Calculated properties

Crystal & Space group & Case & Method & Remark & Result & observed \\
\hline
Br$_{4}$CsInTl$_{2}$ & #10 & - & r2SCAN & - & lowest optical-branch frequency at the BZ center (negative for an imaginary mode) -38.52 cm-1; direction-averaged optical dielectric constant 4.005; n$_{∞}$ (orientational average) 2.001 & - \\
AlRu$_{3}$Ti$_{2}$ & #123 & - & HSE06 & - & mean atomic volume 13.9 Å^3/atom & - \\
C$_{3}$SSe$_{2}$Y$_{6}$ & #12 & - & rev-vdW-DF2 & doubtful: it includes the strain energy of another functional's geometry & Y$_{2}$CS–Y$_{2}$CSe mixing energy (R-3m endmembers as reference) 5.257 meV atom⁻¹ & - \\
GeMoO$_{4}$ & #109 & - & SCAN & - & net magnetization 0.33 μ_B/atom & - \\
ZnSnBi2 & I-42d & -1.5% uniaxial strain along [001] & MS-PBEl & - & DOS within ~0.2 eV of E$_{F}$ 0.104 states/eV per atom & - \\
O$_{6}$Ru$_{2}$Si & #162 & - & HSEsol & - & DOS within ~0.2 eV of E$_{F}$ 0.283 states/eV per atom; degree of spin polarisation around E$_{F}$ 76.84 %; max. atomic spin moment m$_{s}$ 0.769 μ_B & - \\
Ca$_{4}$CdCuO$_{6}$ & #12 & - & PBEsol & - & S-wave velocity of the polycrystalline material 3.287 km s⁻¹; θ$_{D}$ from the mean sound velocity 464.1 K & - \\
AuBa$_{2}$CaSr & #123 & - & r2SCAN & - & formation enthalpy -0.34 eV per atom & - \\
CaPd3B & P4mm & - & SevenNet-l3i5 (machine-learned potential) & - & mean atomic volume 15.9 Å^3/atom & - \\
RhGaBr6 & C2 & - & N12 & - & direction-averaged optical dielectric constant 5.045; n$_{∞}$ (orientational average) 2.246 & - \\
SrNiSnGe2 & I4mm & - & HSE06 & - & theoretical bandgap 0.00 eV & - \\
sphalerite-type cadmium selenide & - & - & TASK & - & theoretical bandgap 1.93 eV & band gap 1.67 eV (zincblende) \\
Cd$_{2}$Mg$_{4}$S$_{3}$Te$_{3}$ & #1 & - & PET-OMAD-S+D3(BJ) (machine-learned potential) & - & formation enthalpy -0.87 eV per atom & - \\
NiO$_{6}$Zn$_{5}$ & #12 & under +3% shear between [100] and [010] & r2SCAN & without LO-TO splitting & highest-frequency Γ mode without LO–TO splitting 529 cm-1 & - \\
Al$_{2}$Au$_{2}$S$_{3}$Se & #1 & - & PBEsol & - & longitudinal wave velocity of the polycrystalline aggregate 4.274 km s⁻¹; S-wave velocity of the polycrystalline material 2.208 km s⁻¹; θ$_{D}$ from the mean sound velocity 275.2 K & - \\
Se$_{4}$Ta & #124 & - & PET-OMAD-S (machine-learned potential) & - & bulk modulus 43 GPa & - \\
NbVF6 & I4/mmm & +1% uniaxial strain along [110], other dimensions held & HSE06 & - & max. atomic spin moment m$_{s}$ 2.408 μ_B; strain energy per atom 1.113 meV atom⁻¹; uniaxial stress σ (positive in tension) 2.106 GPa & - \\
ZrNiCuAl & P-3m1 & - & LDA & - & theoretical bandgap 0.00 eV & - \\
Cd$_{3}$Mg$_{2}$S$_{4}$Se & #44 & - & mBJ & - & theoretical smallest direct gap 2.959 eV & - \\
CsNaHgF6 & P3m1 & - & HSE06 & - & lowest optical-branch frequency at the BZ center (negative for an imaginary mode) -586.6 cm-1 & - \\
In$_{2}$PdZr & #123 & - & r²SCAN+SOC & - & DOS within ~0.2 eV of E$_{F}$ 0.384 states/eV per atom; average Fermi velocity 6.399 10⁵ m/s & - \\
BrCsF$_{2}$Sn & #8 & - & SOGGA & - & mean atomic volume 29.2 Å^3/atom & - \\
As$_{2}$BiGa$_{4}$P & #82 & biaxial ε$_{∥}$ = +0.8%, (110) plane & HSE06 & - & theoretical bandgap 0.56 eV & - \\
cesium auride (CsAu) & #225 & - & PBEsol & - & mean atomic volume 44.9 Å^3/atom & CsAu (Pm-3m): volume 38.60 Å³/atom (293 K, diffraction) \\